Calculated properties

[PET-OMat-S (machine-learned potential)] Ca2Pt3PdAl4 (space group P-4m2, no. 115), neutral Pt vacancy defect (4-fold site), 40-atom cell, μi = μi(pure element): formation energy = 2.30 eV
[r2SCAN+rVV10] MoTe2 (molybdenum ditelluride) (space group P-6m2, no. 187), 2D slab, layer count 2: CBM depth below vacuum = 3.91 eV [experiment: MoTe2 (P63/mmc): electron affinity 4.14 eV (film, 5.6 nm, UPS valence edge combined with the Tauc gap)]
[r2SCAN+SOC] In4Sn5 (space group C2/m, no. 12): density of electronic states g(E) within roughly 0.2 eV on either side of the Fermi level = 0.444 states/eV per atom
[HSE06] Sr6N2OF3 (space group C2/m): theoretical Eg = 0.00 eV
[r²SCAN] MoPd3 (space group R-3m, no. 166), (10-10) surface, thickness t = 7.9 Å: work function = 4.69 eV
[r2SCAN+rVV10+SOC] Ca4N2BrI (space group R-3m, no. 166): hole eff. mass (directional harmonic avg.) = 0.540 mₑ
[BEEF-vdW] TaRh2Zn (space group I4/mmm, no. 139), Pt dopant on a Rh site, substituted fraction x = 1/16: density of electronic states g(E) within roughly 0.4 eV on either side of the Fermi level = 0.372 states/eV per atom
[HSE06] In8P4As3Sb (space group Cm, no. 8), Sn dopant on an In site (site 7 of 8), substituted fraction x = 1/16 (remark: doubtful: it includes the strain energy of another functional's geometry): substitution energy = 1.25 eV